Volume: theory against experiment

### Tl2SnCl6 (Fm-3m)
| source | value | notes |
|---|---|---|
| r2SCAN | 27.96 Å³/atom | calculated |
| PBEsol | 26.67 Å³/atom | calculated |
| SevenNet-l3i5 (machine-learned potential) | 30.11 Å³/atom | calculated |
| PBE | 30.14 Å³/atom | calculated |
| LDA | 24.12 Å³/atom | calculated |
| measured | 27.53 Å³/atom | diffraction |

### K4GeO4 (P-1)
| source | value | notes |
|---|---|---|
| r2SCAN | 18.3 Å³/atom | calculated |
| measured | 18.37 Å³/atom | diffraction |

### CuZrTiO5 (P212121)
| source | value | notes |
|---|---|---|
| r2SCAN+U | 11.1 Å³/atom | calculated |
| r2SCAN+U+rVV10 | 10.99 Å³/atom | calculated |
| r2SCAN | 11.08 Å³/atom | calculated |
| measured | 11.01 Å³/atom | 295 K, diffraction |

### C6H4N6 (P21/c)
| source | value | notes |
|---|---|---|
| r2SCAN+rVV10 | 10.64 Å³/atom | calculated |
| measured | 11.14 Å³/atom | 100 K, diffraction |

### (C4H10O2N)Cl·H2O (P1)
| source | value | notes |
|---|---|---|
| r2SCAN+rVV10 | 8.65 Å³/atom | calculated |
| measured | 9.24 Å³/atom | 110 K, diffraction |

### mixed-valence perovskite CsAuI3
| source | value | notes |
|---|---|---|
| HSE06 | 44.65 Å³/atom | calculated |
| PBEsol | 39.56 Å³/atom | calculated |
| PBE | 44.81 Å³/atom | calculated |
| LDA | 37.15 Å³/atom | calculated |
| B3LYP | 50.24 Å³/atom | calculated |
| measured | 41.49 Å³/atom | 297 K, diffraction |

### KSi (P-43n)
| source | value | notes |
|---|---|---|
| HSE06 | 31.41 Å³/atom | calculated |
| r2SCAN | 31.42 Å³/atom | calculated |
| measured | 31.40 Å³/atom | 293 K, diffraction |

### CsAgCl2 (Cmcm)
| source | value | notes |
|---|---|---|
| PBEsol | 28.56 Å³/atom | calculated |
| PET-OMat-S (machine-learned potential) | 31.54 Å³/atom | calculated |
| r2SCAN | 30.07 Å³/atom | calculated |
| HSE06 | 31.05 Å³/atom | calculated |
| PBE | 31.5 Å³/atom | calculated |
| measured | 29.84 Å³/atom | diffraction |

### CoC34O4 (R-3m)
| source | value | notes |
|---|---|---|
| r2SCAN+rVV10 | 11.46 Å³/atom | calculated |
| measured | 11.81 Å³/atom | 90 K, diffraction |

### NaCaVO4 (Cmcm)
| source | value | notes |
|---|---|---|
| r2SCAN | 13.84 Å³/atom | calculated |
| PBE+U | 14.45 Å³/atom | calculated |
| r2SCAN+rVV10 | 13.67 Å³/atom | calculated |
| PBEsol | 13.74 Å³/atom | calculated |
| measured | 13.80 Å³/atom | diffraction |

### MoF5 (C2/m)
| source | value | notes |
|---|---|---|
| OFR2 | 14.07 Å³/atom | calculated |
| PET-OMATPES (a learned potential that was trained on r2SCAN), at its own relaxed structure and not DFT's | 13.62 Å³/atom | calculated |
| LDA | 12.75 Å³/atom | calculated |
| r2SCAN+rVV10 | 13.32 Å³/atom | calculated |
| r2SCAN | 14.59 Å³/atom | calculated |
| measured | 14.65 Å³/atom | diffraction |

### Ba3In2O5Cl2 (I4/mmm)
| source | value | notes |
|---|---|---|
| PBE | 19.52 Å³/atom | calculated |
| r2SCAN | 18.95 Å³/atom | calculated |
| r2SCANh | 18.82 Å³/atom | calculated |
| PBEsol | 18.51 Å³/atom | calculated |
| r2SCAN+rVV10 | 18.64 Å³/atom | calculated |
| measured | 18.64 Å³/atom | diffraction |

### orthorhombic perovskite EuNbO3
| source | value | notes |
|---|---|---|
| r2SCAN | 12.96 Å³/atom | calculated |
| measured | 12.99 Å³/atom | 300 K, diffraction |
| measured | 12.92 Å³/atom | 90 K, diffraction |

### VO (Fm-3m)
| source | value | notes |
|---|---|---|
| r2SCAN | 9.92 Å³/atom | calculated |
| PBE+U | 10.42 Å³/atom | calculated |
| measured | 8.57 Å³/atom | diffraction |
| measured | 8.74 Å³/atom | diffraction |

### Tl2Pt(CN)4 (P21/c)
| source | value | notes |
|---|---|---|
| r2SCAN | 19.59 Å³/atom | calculated |
| measured | 19.66 Å³/atom | diffraction |

### HoP5O14 (C2/c)
| source | value | notes |
|---|---|---|
| r2SCAN | 12.76 Å³/atom | calculated |
| measured | 12.77 Å³/atom | diffraction |